Computed values

When orthorhombic B4P2AsSb (Pmm2, orthorhombic) (uniaxial strain ∥ [001]: +2%) is calculated with PBEsol0, the calculated smallest valence-to-conduction band gap at the same k-point is 2.211 eV.

When orthorhombic potassium bismuth hafnium oxide (KBiHf2O6) (Pmm2, orthorhombic) (under 10 GPa) is calculated with HSE06@PBE, the calculated smallest valence-to-conduction band gap at the same k-point is 5.370 eV.

When rhombohedral lithium hexafluoroarsenate (LiAsF6) (R-3, rhombohedral) (applied [11-20]–[1-100] shear of +3.38%) is calculated with mBJ, the calculated smallest valence-to-conduction band gap at the same k-point is 8.002 eV.

We ran HSE06@PBE on monoclinic SnSiO4 (P21, monoclinic) (under 2.5 GPa) and found that its calculated smallest valence-to-conduction band gap at the same k-point is 4.459 eV.

When monoclinic zirconium tungsten oxide (ZrWO5) (Pm, monoclinic) ((100) in-plane biaxial strain of -1.5%) is calculated with DFT-PBEsol, the calculated smallest valence-to-conduction band gap at the same k-point is 1.593 eV.

When rhombohedral barium titanate ((10-10) in-plane biaxial strain of -0.8%) is calculated with DFT-PBE, the calculated smallest valence-to-conduction band gap at the same k-point is 2.916 eV. Experimentally, unstrained BaTiO3 (P4mm) has a smallest direct gap of 3.05 eV (298 K, optical absorption).

When MgSO4 (Cmcm) (-2.25% uniaxial strain along [010], other dimensions held) is calculated with DFT-PBEsol, the calculated smallest valence-to-conduction band gap at the same k-point is 5.805 eV.

When H2TaNbO6 (R3) is calculated with DFT (LDA), the calculated smallest valence-to-conduction band gap at the same k-point is 2.899 eV.

We ran DFT-PBEsol on orthorhombic tin tungsten oxide (SnWO5) (Pmc21, orthorhombic) and found that its calculated smallest valence-to-conduction band gap at the same k-point is 2.584 eV.

When BaSrHf2O6 (P4/mmm) is calculated with RPBE, the calculated smallest valence-to-conduction band gap at the same k-point is 3.995 eV.

When rhombohedral Mn4O3S3 (R32, rhombohedral) ((0001) in-plane biaxial strain of +3%) is calculated with DFT-r2SCAN, the calculated smallest valence-to-conduction band gap at the same k-point is 0.470 eV.

When CuAu-ordered GaAlN2 (P-4m2) (+2% biaxial strain in the (001) plane, other dimensions held) is calculated with SCAN, the calculated smallest valence-to-conduction band gap at the same k-point is 3.022 eV.

When LaLuAl2O6 (P-3m1) is calculated with rev-vdW-DF2, the calculated smallest valence-to-conduction band gap at the same k-point is 3.731 eV.

When Sb2Se2Te (R3m) (-1% biaxial strain in the (0001) plane) is calculated with r²SCAN+rVV10, the calculated smallest valence-to-conduction band gap at the same k-point is 0.364 eV.

When tetragonal tungsten trisulfide (WS3) (P4/ncc, tetragonal) is calculated with B3LYP, the calculated smallest valence-to-conduction band gap at the same k-point is 1.993 eV.

When wurtzite AlP (P63mc) is calculated with HSEsol, the calculated smallest valence-to-conduction band gap at the same k-point is 3.179 eV. As measured, AlP (F-43m) has a smallest direct gap of 3.62 eV (experimental value from Madelung's handbook).

When rhombohedral indium gallium oxide (InGaO3) (R3c, rhombohedral) ((11-20) in-plane biaxial strain of -0.8%) is calculated with HSE06@PBE, the calculated smallest valence-to-conduction band gap at the same k-point is 3.419 eV. When unstrained InGaO3 (β-Ga2O3 type, C2/m) is measured, the band gap is 3.3 eV (approximate).

We ran PW91 on a sheet of PtS2 (on the lattice of PtSe2) and found that its calculated smallest valence-to-conduction band gap at the same k-point is 1.506 eV.

When a two-dimensional (2D) nanosheet of tungsten molybdenum sulfide (W3MoS8) is calculated with DFT-PBEsol, the calculated smallest valence-to-conduction band gap at the same k-point is 1.845 eV.

We ran GW (G0W0@PBE) on Cu2GaAlO4 (P-3m1) (+3% biaxial strain in the (0001) plane, other dimensions held) and found that its calculated smallest valence-to-conduction band gap at the same k-point is 3.002 eV.

We ran r²SCAN0 on LiScO2 (Pnma) and found that its calculated smallest valence-to-conduction band gap at the same k-point is 7.149 eV.

We ran GW (G0W0@PBEsol) on orthorhombic ZrSn2GeO8 (Cmm2, orthorhombic) and found that its calculated smallest valence-to-conduction band gap at the same k-point is 3.529 eV.

When rhombohedral magnesium oxide (MgO) (R-3m, rhombohedral) is calculated with rSCAN, the calculated smallest valence-to-conduction band gap at the same k-point is 4.917 eV. In the lab, MgO (Fm-3m) shows a band gap of 8.0 eV (probably optical gap).

When zinc-blende silicon carbide is calculated with GLLB-SC, the calculated smallest valence-to-conduction band gap at the same k-point is 5.607 eV. Measurements on it find a smallest direct gap of 6.0 eV (3C, 298 K).

We ran DFT-PBE on GeSiO4 (P-421m) and found that its calculated smallest valence-to-conduction band gap at the same k-point is 2.837 eV.

We ran DFT-r2SCAN on monoclinic indium aluminum arsenide (In3Al5As8) (Cm, monoclinic) (at the lattice parameters of In3Al5P8) and found that its calculated smallest valence-to-conduction band gap at the same k-point is 1.605 eV.

We ran DFT-r2SCAN on AgCu3O2 (Cmce) (-2% biaxial strain in the (001) plane) and found that its calculated smallest valence-to-conduction band gap at the same k-point is 0.645 eV.

When rhombohedral ZnGaPS (R3m, rhombohedral) ((0001) in-plane biaxial strain of -0.5%) is calculated with DFT-PBEsol, the calculated smallest valence-to-conduction band gap at the same k-point is 1.767 eV.

When rhombohedral bismuth aluminum oxide (BiAlO3) (R3m, rhombohedral) ((0001) biaxial strain, ε∥ = +2.4%, ε⊥ = 0) is calculated with revTPSS, the calculated smallest valence-to-conduction band gap at the same k-point is 2.902 eV.

When tetragonal calcium scandium niobium oxide (Ca2ScNbO6) (I4/m, tetragonal) is calculated with DFT-HSE06, the calculated smallest valence-to-conduction band gap at the same k-point is 4.741 eV.

When monoclinic magnesium cadmium mercury selenide (MgCd2HgSe4) (Cm, monoclinic) is calculated with HSE06@PBE, the calculated smallest valence-to-conduction band gap at the same k-point is 1.403 eV.

When SiO2 (C2) is calculated with HSE06+D3(BJ)-ATM, the calculated smallest valence-to-conduction band gap at the same k-point is 7.421 eV. In experiments on SiO2 (P42/mnm), the optical gap is 8.75 eV (single crystal, 290 K, optical absorption threshold).